Simulation summary

formula	space group	system	experiment	method	remark	result
MgCdSn2O6	Pm	-	-	LDA	doubtful	reciprocal of the direction-averaged inverse hole effective mass 1.614 m_e
1T-HfSe2	P-3m1	-2.4% uniaxial strain along [11-20], other dimensions held	unstrained HfSe2 (1T, P-3m1): smallest direct gap 2.02 eV (reflectivity)	HSE06+D3(BJ)	-	calculated smallest valence-to-conduction band gap at the same k-point 1.757 eV; strain energy per atom 6.221 meV/atom; uniaxial stress (tension positive) -3.524 GPa
CaZnOS	P6_3mc	-	band gap 3.7 eV (hexagonal)	r2SCAN	-	calculated smallest valence-to-conduction band gap at the same k-point 3.391 eV
PbCdSn2Te4	P2/m	-	-	HSE06	-	heat of formation -0.34 eV per atom